Q: What does DFT (PBEsol) give for LaSbO4 in Cmc2_1, #36?
A: The volume is 14 Å³ per atom.

Task: estimate the SevenNet-0 (machine-learned potential) result for TaCu in R-3m, #166.
Answer: volume 16 Å³ per atom

Q: What does r2SCAN meta-GGA give for alpha-quartz-type GaAsO4 in P3_121, #152?
A: The volume is 14 Å³ per atom.
Measurements on it find a volume of 13.61 Å³/atom (173 K, diffraction).

Q: What does SevenNet-0 (machine-learned potential) give for GaTaO4 in Cmc2_1, #36?
A: The volume is 13 Å³ per atom.